First-principles data

According to DFT (PBEsol), NbFeBa2O6 in P4/mmm, No. 123 (P4/mmm chemical order, 67% hetero-pairs) has a net spin moment of 0.43 μB per atom.
At the DFT (PBE) level, Cr2WB3 in Cmcm, No. 63 shows an average volume per atom of 9.1 Å³/atom.
According to PBE+D3(BJ), ReTaS3Se in P3m1, No. 156 has a net spin moment of 0.04 μB per atom.
According to PET-MAD-S 1.6 (machine-learned potential), TaNbN2 in P3m1 (+2% uniaxial strain along [11-20]) has an energy difference ΔE with respect to the unstrained lattice of 5.390 meV per atom and a uniaxial stress σ (positive in tension) of 7.920 GPa.
According to DFT (PBEsol), pyrochlore Y2Hf2O7 in Fd-3m (-2% biaxial strain in the (001) plane) has a ρ_calc of 7.876 g/cm^3, a mean distance to the closest neighbouring atom of 2.093 Å, a minimum first-shell coordination distance d_min of Y of 2.229 Å, a distance from Y to its farthest first-shell neighbor of 2.456 Å and an out-of-plane strain normal to (001) of 1.379 %.
At the Stillinger-Weber (force field) level, ZnTe in F-43m, No. 216 (-1% (001) biaxial strain) shows an average volume per atom of 28.1 Å³/atom. When unstrained ZnTe (F-43m) is measured, the volume is 28.22 Å³/atom (diffraction).
According to r2SCAN meta-GGA, Mg6ZnO7 in R-3m (+2% uniaxial strain along [11-20], other dimensions held) has an electron band mass of 0.46 m_e.
At the DFT (PBE) level, a freestanding sheet of NbTaS2Se2 (remark: doubtful) shows a density of states within about 0.2 eV of the Fermi energy of 0.530 states/eV per atom.
According to r2SCAN+rVV10, PbSe in Cmcm, No. 63 (+2.4% uniaxial strain parallel to [100]) (remark: without LO-TO splitting) has a highest-frequency Γ mode without LO–TO splitting of 147 1/cm.
According to PBE+U, Co4WLi3O8 in C2/m, No. 12 has an E_f of -1.77 eV per atom.
At the WC level, SiC in P-6m2, No. 187 shows an E_f of 0.99 eV per atom. As measured, SiC (β, F-43m) has a formation enthalpy of -65.27 kJ/mol (298.15 K).
According to rev-vdW-DF2, BN in P-6m2, No. 187 (+2% biaxial strain parallel to (0001), zero out-of-plane strain) (remark: doubtful) has a hole conductivity effective mass (directional harmonic mean) of 0.946 m_e.
At the DFT (PBEsol) level, Cs2LiGaH4F2 in C2/m (+1% uniaxial strain along [001]) (remark: doubtful) shows a hole conductivity effective mass (directional harmonic mean) of 0.928 m_e.
According to DFT (PBEsol), YP in Fm-3m (on the lattice of ErP) has a mean distance to the closest neighbouring atom of 2.769 Å and an average distance from the Y site to its 6 nearest neighbors of 2.769 Å.
According to MACE-MPA-0 (machine-learned potential), SnCdSTe in R3m, No. 160 has a Hill-averaged shear modulus GH of 7.41 GPa, an E_Hill of 20.66 GPa, an elastic constant C11 of 57.08 GPa, an elastic constant C12 of 33.25 GPa, an elastic constant C13 of 21.06 GPa and an elastic constant C33 of 39.04 GPa.
At the PET-MAD-S 1.6 (machine-learned potential) level, NbSiC2 in P3m1 shows an elastic constant C44 of 74.96 GPa, a Hill-averaged Poisson ratio of 0.278, a polycrystalline longitudinal sound velocity of 8.278 km/s, a polycrystalline shear wave velocity of 4.590 km/s and a θD^el of 660.0 K.